Simulation summary

Task: estimate the HSE06+BSE result for ZrO2 (C2/m).
Answer: binding energy of the lowest zero-momentum exciton 0.950 eV, spectral position of the lowest-energy bright exciton 5.138 eV and refractive index at 589 nm including excitonic effects 2.043
Measurements on ZrO2 (phase not stated) find a refractive index of 2.2 (average index).

Task: estimate the MACE-MPA-0 (machine-learned potential) result for Sr2Ni2Si5Ge (Amm2).
Answer: V/N 17.8 Å³ per atom

Task: estimate the PBEsol result for NaMgAs (P4/nmm).
Answer: V/N 22.8 Å³ per atom
In the lab, NaMgAs (P4/nmm) shows a volume of 23.26 Å³/atom (diffraction).

Task: estimate the r2SCAN result for CdMg3S2Te2 (Pm) (+0.75% biaxial strain in the (001) plane).
Answer: largest Te–ligand distance in the first coordination shell 2.808 angstrom and out-of-plane strain normal to (001) -0.566 %

Q: What does MACE-MPA-0 (machine-learned potential) give for SrCaCdAsSb (Cmc21) (under uniaxial strain of -1% in the [100] direction)?
A: The lowest q = 0 optical phonon frequency ν_opt (minus sign if imaginary) is 43.86 1/cm.

Q: What does rigid-ion Morse (force field) give for Mg4Zn3O7 (I4/mmm)?
A: The V/N is 9.3 Å³ per atom.

Q: What does SG4 give for NbMo7C4 (P3m1)?
A: The computed E_gap is 0.00 eV.

Task: estimate the PBEsol result for Y2SiMoO8 (I-4) (cell parameters taken from Y2GeMoO8) (remark: without LO-TO splitting).
Answer: highest phonon wavenumber at q = 0 (without LO–TO splitting) 861 1/cm

Q: What does SCAN+rVV10 give for CsK2As (Fm-3m)?
A: The V/N is 34.5 Å³ per atom.

Q: What does r2SCAN+SOC give for In3GaN2Sb2 (C2/m)?
A: The density of electronic states g(E) within roughly 0.2 eV on either side of the Fermi level is 0.193 states/eV per atom.

Q: What does PET-OMat-S (machine-learned potential) give for TiRh2Ge2 (I4/mmm) (biaxial ε∥ = +2%, (001) plane) (remark: without LO-TO splitting)?
A: The highest phonon wavenumber at q = 0 (without LO–TO splitting) is 323 1/cm.

Task: estimate the r2SCAN result for 15R-zinc sulfide ((0001) biaxial strain, ε∥ = +4.5%, ε⊥ = 0).
Answer: strain energy 41.83 meV/atom and average in-plane stress (tensile positive) 6.878 GPa